Within PBEsol+D3, Ba3AsPO8 in R3m (+3% uniaxial deformation along [0001]) is found to have an average electron effective mass of 0.49 m_e. In the lab, TaFeSr2O6 (P21/c) shows a volume of 12.57 Å³/atom (diffraction). Within SevenNet-l3i5 (machine-learned potential), TaFeSr2O6 in P4/mmm is found to have a cell volume per atom of 13.1 Å^3/atom. Within HSE06@PBE, a free-standing 2D crystal of SnPbO2 is found to have a calculated VBM–CBM gap of 3.31 eV. Within HSE06@PBE, PbZrSn2O6 in P4/mmm is found to have a calculated VBM–CBM gap of 2.48 eV. Within GW (G0W0@PBE), TaBiCa2O6 in Pmm2 is found to have a calculated VBM–CBM gap of 2.51 eV. titanium(III) nitride ((001)-plane biaxial strain: +1.5%) was studied in MEAM (force field), where its lowest zone-center optical phonon frequency (negative if imaginary) equals 499.4 cm^-1. Within r²SCAN, NiCoRuSi6 in I4mm (4.5 GPa) is found to have a cell length a of 3.741 Å, a unit-cell parameter c of 16.79 Å, a theoretical density of 5.472 g/cc, an average distance from each atom to its closest neighbor of 2.302 Å, a shortest bond length from Co to its first coordination sphere of 2.268 Å and a maximum first-shell bond length around cobalt of 2.295 Å. In the lab, NaAgO (I4/mmm) shows a volume of 17.43 Å³/atom (diffraction). NaAgO in I4/mmm (started as I4/mmm) was studied in GGA-PBEsol, where its cell volume per atom equals 16.9 Å^3/atom. KAlMo2O8 in P-3m1 (at 3 GPa) was studied in GGA-PBEsol, where its calculated VBM–CBM gap equals 3.94 eV. In the lab, CuTe (Pmmn) shows a volume of 22.45 Å³/atom (diffraction). Within PET-OMat-S (machine-learned potential), cupric telluride in P63mc is found to have a cell volume per atom of 25.4 Å^3/atom. LuYLa2O6 in P3m1 (-2.25% biaxial strain in (0001), no Poisson relaxation) was studied in GGA-PBEsol, where its average distance from each atom to its closest neighbor equals 2.258 Å, its shortest bond length from Lu to its first coordination sphere equals 2.124 Å and its maximum first-shell bond length around lutetium equals 2.159 Å. Fe6PtNi in P4/mmm (-2.25% biaxial strain in the (110) plane) was studied in WC, where its N(E) within ~0.2 eV of EF equals 0.947 states/eV per atom, its spin polarization around the Fermi energy equals -58.89 % and its largest local magnetic moment (spin contribution) equals 2.716 μ_B. Within r²SCAN, SnAg2Au3 in C2/m is found to have a cell length a of 8.997 Å, a unit-cell edge length b of 4.949 Å, a unit-cell parameter c of 5.775 Å, a theoretical density of 13.84 g/cc, an average distance from each atom to its closest neighbor of 2.864 Å and a lattice angle β of the conventional cell of 120.3 deg. Within GGA-PBE, Nb2TaN3 in Cm is found to have a calculated VBM–CBM gap of 0.43 eV. In the lab, YTaO4 (C2/c) shows an optical gap of 5.0 eV (single crystal, absorption edge from Tauc plots of polarized transmittance). yttrium orthotantalate in Pmn21 was studied in GGA-PBEsol (remark: doubtful), where its calculated min. direct gap equals 4.548 eV. As measured, Na2Se (Fm-3m) has a formation enthalpy of -341.4 kJ/mol (298 K). antifluorite Na2Se in Fm-3m was studied in GGA-PBE (remark: doubtful: it includes the strain energy of another functional's geometry), where its E_form equals -1.06 eV atom⁻¹. Within GGA-PBEsol, ordered Ta0.5Nb0.5Ru in P4/mmm (remark: without LO-TO splitting) is found to have an ω_max(Γ) of 205 cm^-1. TlInNSb in P3m1 was studied in GGA-PBE (remark: doubtful), where its average vF equals 5.966 10⁵ m/s. Ga3AlP2Sb2 in Cm was studied in rev-vdW-DF2, where its N(E) within ~0.2 eV of EF equals 0.323 states/eV per atom. Within LAK, La2Au4AgSn in R-3m is found to have a calculated VBM–CBM gap of 0.00 eV. CaFeSi2O6 in C2/c (spins alternating (001) planes) was studied in HSE, where its calculated min. direct gap equals 3.726 eV and its largest local magnetic moment (spin contribution) equals 3.687 μ_B. In experiments on unstrained Si3N4 (β, P63/m), the static permittivity is 7.9 (ceramic, 298 K). Within GGA-PBEsol, beta-trisilicon tetranitride ((11-20)-plane biaxial strain: -0.8%) is found to have a static dielectric constant ε0 of 8.2. Within MACE-MPA-0 (machine-learned potential), ZnMn2CdSe4 in Pm ((100)-plane biaxial strain: +3%) is found to have an energy relative to the unstrained structure of 11.29 meV atom⁻¹ and a mean in-plane stress σ∥ (positive = tensile) of 2.258 GPa. Within PBE+D3(BJ), SbVAs2F2 in P-6m2 is found to have a cell volume per atom of 16.6 Å^3/atom. Sc2YN3 in P-3m1 was studied in GGA-PBE, where its cell length a equals 3.287 Å, its unit-cell parameter c equals 8.047 Å, its theoretical density equals 4.870 g/cc and its average distance from each atom to its closest neighbor equals 2.309 Å. ordered W0.75Mo0.25N in Pmm2 (+1.6% biaxial strain in (100), no Poisson relaxation) was studied in optB88-vdW, where its N(E) within ~0.2 eV of EF equals 0.442 states/eV per atom. Within r²SCAN, AuLiSb in F-43m is found to have a cell volume per atom of 21.6 Å^3/atom. sinoite (disilicon dinitride oxide) ((010)-plane biaxial strain: -2%) was studied in HSE, where its calculated VBM–CBM gap equals 6.94 eV. When unstrained BN (phase not stated) is measured, the band gap is 6.4 eV (300 K, indirect). w-boron nitride in P63mc (+0.5% uniaxial deformation along [0001]) was studied in GW (G0W0@PBE), where its calculated VBM–CBM gap equals 6.70 eV. Within GGA-PBE, Zn4SnGeSi2N8 in P1 (-1% uniaxial strain along [100]) is found to have a maximum first-shell bond length around tin of 2.071 Å and an avg. transverse strain εT of 0.218 %. In experiments on unstrained Se (P3221), the volume is 27.10 Å³/atom (diffraction). Within LDA, elemental selenium in P3121 ((0001)-plane biaxial strain: +1%) is found to have a cell volume per atom of 23.2 Å^3/atom. Within r²SCAN, NbTi3Hf2N6 in C2/m ((001)-plane biaxial strain: -2%) is found to have a maximum first-shell bond length around hafnium of 2.266 Å and a strain perpendicular to the (001) plane of 1.186 %.